Computed values

Task: estimate the PBE0@PBE result for the (10-10) facet of layered hexagonal AlN (d_slab = 8.6 Å).
Answer: calculated Eg (direct) 3.773 eV
Experiment gives AlN (F-43m) a smallest direct gap of 5.93 eV (film, spectroscopic ellipsometry).

Task: estimate the r2SCAN result for the (111) surface of Cu (space group Fm-3m) (12.3 Å film) (remark: doubtful: it includes the strain energy of another functional's geometry).
Answer: surface energy γ 1.5 J m-2
Experiment gives Cu (Fm-3m) a mean surface energy of 1.65 J/m² (solid-vapor).

Q: What does PBE give for the (100) facet of NiFe (space group C2/m) (d_slab = 8.2 Å)?
A: The net magnetic moment μ is 1.7 μ_B/atom.

Task: estimate the LAK result for a sheet of WMoS3Se (space group Pm) (2 layers) (remark: doubtful).
Answer: ionization potential (IP) 5.9 eV

Task: estimate the PBE result for a neutral C vacancy (next to 1 Hf, 1 Nb and 4 Ta) in HfTaNbC3 (space group I4mm) (30-atom cell).
Answer: mean radial shift ⟨Δr⟩ of the defect's first neighbours (negative if inward) 0.102 Å and largest host-atom relaxation distance 0.126 Å

Q: What does HSE03 give for the Cl_Se defect in Se (space group P3121) (-0.8% (0001) epitaxial strain, dopant fraction 1/27)?
A: The total spin moment ms of the cell is 1 μB and the largest on-site spin moment is 0.174 μB.

Q: What does LDA give for CdZn5Te3Se3 (space group Cm)?
A: The calculated VBM–CBM gap is 0.6 eV.

Q: What does PBEsol give for cubic La2O3 (remark: doubtful: it includes the strain energy of another functional's geometry)?
A: The formation energy is -3.5 eV per atom.
When La2O3 (A) is measured, the formation enthalpy is -1791.6 kJ/mol, or -3.7137 eV/atom (298 K).